Simulation summary

Q: What does DFT-LDA give for cadmium(II) fluoride (#164)?
A: The formation enthalpy is -2.57 eV per atom.
Measurements on CdF2 (Fm-3m) find a formation enthalpy of -700.4 kJ/mol (298 K, fluorine bomb calorimetry).

Q: What does DFT-LDA give for α-Ga2O3 (R-3c) (+2% uniaxial strain along [0001], other dimensions held)?
A: The orientationally averaged effective hole mass (harmonic average) is 1.311 m₀, the E<sub>strain</sub> is 4.213 meV atom⁻¹ and the applied uniaxial stress (σ > 0 for tension) is 6.930 GPa.

Task: estimate the GGA-PBEsol result for GaAl3O6 (R-3) (+3% uniaxial strain along [0001]).
Answer: E<sub>strain</sub> 7.217 meV atom⁻¹ and applied uniaxial stress (σ > 0 for tension) 8.414 GPa

Q: What does GGA-PBEsol give for AgIn (#187) (under biaxial strain of +2% in the (11-20) plane)?
A: The length of lattice vector a is 3.211 Å, the c-axis lattice parameter is 4.613 Å, the ρ is 9.245 g/cm³, the average nearest-neighbor distance ⟨d<sub>NN</sub>⟩ is 2.932 Å, the minimum first-shell distance around Ag is 2.932 Å and the maximum first-shell bond length around silver is 3.211 Å.

Q: What does GGA-PBEsol give for kagome LuMn<sub>6</sub>Sn<sub>6</sub> (#191)?
A: The net magnetization is 0.98 μ_B/atom.

Task: estimate the GGA-PBEsol result for BaPd<sub>2</sub>P<sub>2</sub> (#123) (keeping the BaPd<sub>2</sub>As<sub>2</sub> lattice).
Answer: orientationally averaged unscreened plasma frequency 4.394 eV, unscreened plasma energy in the basal plane 4.800 eV, Drude ħω_p (c-axis component) 3.440 eV, direction-averaged resistivity scaling figure of merit (ρ<sub>0λ</sub>) 21.62 10⁻¹⁶ Ω m², ρλ figure of merit for basal-plane transport 17.99 10⁻¹⁶ Ω m² and c-axis resistivity scaling figure of merit (ρ<sub>0λ</sub>) 36.20 10⁻¹⁶ Ω m²

Q: What does GGA-PBE give for CaCu5-type lanthanum pentanickel (under biaxial strain of +1.6% in the (0001) plane)?
A: The net magnetization is 0.21 μ_B/atom.

Task: estimate the GGA-PBE result for CdAlGaTe4 (I-4).
Answer: formation enthalpy -0.43 eV per atom

Q: What does r²SCAN give for Ta<sub>4</sub>NbW<sub>3</sub>C<sub>4</sub> (#6)?
A: The volume is 13.3 Å³ per atom.

Task: estimate the MACE-MPA-0 (machine-learned potential) result for ScZnAlO<sub>4</sub> (#160).
Answer: G<sub>Hill</sub> 22.38 GPa, Young's modulus (Voigt–Reuss–Hill average) 63.94 GPa, C11 196.2 GPa, C12 176.7 GPa, C13 82.14 GPa and C33 264.9 GPa

Task: estimate the GGA-PBE result for CdMnTe<sub>2</sub> (#12).
Answer: net magnetization 0.00 μ_B/atom

Q: What does PET-OMat-S (machine-learned potential) give for Ti3Mn (Cmmm)?
A: The lowest optical-branch frequency at the BZ center (negative for an imaginary mode) is -58.76 cm^-1.

Q: What does r²SCAN0 give for ordered Ge<sub>2.5</sub>Si<sub>0.5</sub>N<sub>4</sub> (#6)?
A: The theoretical band-gap energy is 4.82 eV.

Task: estimate the PET-OMat-S (machine-learned potential) result for Ca<sub>3</sub>SeTe<sub>2</sub> (#187).
Answer: G<sub>Hill</sub> 22.28 GPa, Young's modulus (Voigt–Reuss–Hill average) 56.11 GPa, C11 66.12 GPa, C12 24.85 GPa, C13 20.87 GPa and C33 85.20 GPa

Q: What does r²SCAN give for MgPbSSe (#156)?
A: The volume is 30.5 Å³ per atom.

Q: What does RPBE give for NbVO<sub>5</sub> (#8) (under biaxial strain of -2.4% in the (001) plane)?
A: The conduction-band effective mass is 1.73 m₀.

Q: What does DFT-LDA give for FeTi<sub>2</sub>S<sub>4</sub> (#12) (under biaxial strain of +1% in the (001) plane) (remark: doubtful: the average over energy may be far from the value at the Fermi level itself, and can even change the other way)?
A: The density of states N(E) averaged over approximately E<sub>F</sub> ± 0.2 eV is 0.528 states/eV per atom.

Q: What does r²SCAN give for nickel disilicide (#225) (remark: without LO-TO splitting)?
A: The maximum zone-center phonon frequency (no LO-TO splitting) is 334 cm^-1.

Task: estimate the GGA-PBEsol result for W<sub>2</sub>MoCrC<sub>4</sub> (#25) (-1.5% (001) biaxial strain, out-of-plane dimension fixed).
Answer: theoretical band-gap energy 0.00 eV

Q: What does RPBE give for Hg<sub>2</sub>PBr (#160)?
A: The density of states N(E) averaged over approximately E<sub>F</sub> ± 0.2 eV is 0.119 states/eV per atom.

Q: What does PBE+D3(BJ) give for orthorhombic silicon disulfide (at 4 gigapascals)?
A: The lowest optical-branch frequency at the BZ center (negative for an imaginary mode) is 131.0 cm^-1, the direction-averaged optical dielectric constant is 5.333 and the mean long-wavelength refractive index is 2.309.

Task: estimate the GGA-PBE result for VPdGe (#129).
Answer: formation enthalpy -0.27 eV per atom

Q: What does Stillinger-Weber (force field) give for zinc-blende ZnS (F-43m) (+0.5% biaxial strain in the (111) plane)?
A: The volume is 19.8 Å³ per atom.
Experimentally, unstrained ZnS (F-43m) has a volume of 19.84 Å³/atom (diffraction).

Task: estimate the PET-OMat-S (machine-learned potential) result for InGaNAs (#160).
Answer: lowest optical-branch frequency at the BZ center (negative for an imaginary mode) 68.86 cm^-1

Task: estimate the GGA-PBEsol result for HfZr<sub>6</sub>TiN<sub>8</sub> (#10) (+3% [010] uniaxial strain, lateral dimensions fixed).
Answer: density of states N(E) averaged over approximately E<sub>F</sub> ± 0.4 eV 0.347 states/eV per atom, E<sub>strain</sub> 14.19 meV atom⁻¹ and applied uniaxial stress (σ > 0 for tension) 12.95 GPa

Q: What does GGA-PBEsol give for W<sub>2</sub>Rh<sub>2</sub>C (#166) (under biaxial strain of -1.5% in the (0001) plane)?
A: The lattice strain perpendicular to the (0001) planes is 1.179 %.

Task: estimate the SevenNet-l3i5 (machine-learned potential) result for HfZr3S8 (Pmm2).
Answer: formation enthalpy -1.33 eV per atom

Task: estimate the PET-OMat-S (machine-learned potential) result for Sc<sub>2</sub>CS (#156) (remark: without LO-TO splitting).
Answer: maximum zone-center phonon frequency (no LO-TO splitting) 640 cm^-1

Task: estimate the GGA-PBEsol result for LaMn2Li3 (P6/mmm) (-2.4% uniaxial strain along [1-100]).
Answer: theoretical band-gap energy 0.00 eV

Q: What does MACE-MPA-0 (machine-learned potential) give for IrAg (R-3m)?
A: The formation enthalpy is 0.36 eV per atom.

Task: estimate the GGA-PBE result for PtNi<sub>3</sub>Si<sub>4</sub> (#4) (+3% strain applied along the [001] axis).
Answer: theoretical band-gap energy 0.00 eV

Q: What does SevenNet-0 (machine-learned potential) give for Mg<sub>2</sub>TiSiO<sub>6</sub> (#146)?
A: The formation enthalpy is -2.83 eV per atom.